Simulation summary

[PET-MAD-S 1.6 (machine-learned potential)] W2GeSi (space group P-6m2): V/N = 15.4 Å³/atom
[PET-OMAD-S (machine-learned potential)] cubic MgCaGe (space group F-43m): V/N = 25.3 Å³/atom
[PBEsol] hexagonal W2TaN3 (space group P-6m2): V/N = 10.2 Å³/atom
[rev-vdW-DF2] YP (space group Fm-3m): V/N = 22.5 Å³/atom; vs experiment: volume = 22.69 Å³/atom (diffraction)
[PET-OMAD-S+D3(BJ) (machine-learned potential)] cristobalite-type BPO4 (space group I-4), (100) in-plane biaxial strain of +1.5%: V/N = 10.7 Å³/atom; vs experiment: unstrained BPO4 (I-4): volume = 10.38 Å³/atom (diffraction)
[PBEsol] hexagonal Cu3P (space group P6_3/mmc): V/N = 12.4 Å³/atom; vs experiment: Cu3P (P63cm): volume = 12.61 Å³/atom (diffraction)
[PET-OMAD-S (machine-learned potential)] tetragonal TiSi2C3 (space group I-4m2), (001) in-plane biaxial strain of +1%: V/N = 11.3 Å³/atom
[LAK] CdTe, (001) in-plane biaxial strain of +2%: V/N = 38.0 Å³/atom; vs experiment: unstrained CdTe (F-43m): volume = 34.01 Å³/atom (diffraction)
[r2SCAN] rhombohedral Ti2C (space group R-3m): V/N = 13.2 Å³/atom
[PBEsol] tetragonal Mo2Nb (space group I4/mmm): V/N = 16.0 Å³/atom
[bond-order (force field)] ZnTe, pressurized to 1 GPa: V/N = 26.9 Å³/atom; vs experiment: ZnTe (F-43m) at ambient pressure: volume = 28.22 Å³/atom (diffraction)
[MACE-MPA-0 (machine-learned potential)] trigonal NbHfCN (space group P3m1): V/N = 11.6 Å³/atom
[PET-OMAD-S (machine-learned potential)] 6H-SiC (space group P63mc), -0.8% uniaxial strain along [0001]: V/N = 10.3 Å³/atom; vs experiment: unstrained SiC (6-layer polytype, P63mc): volume = 10.36 Å³/atom (diffraction)
[r2SCAN] CaZn2Sb2 (space group P-3m1): V/N = 25.5 Å³/atom; vs experiment: volume = 25.50 Å³/atom (diffraction)
[PBE+D3] InSb: V/N = 36.0 Å³/atom; vs experiment: volume = 33.85 Å³/atom (diffraction)
[LDA] beta-WB (space group Cmcm): V/N = 10.2 Å³/atom; vs experiment: WB (I41/amd): volume = 10.27 Å³/atom (diffraction)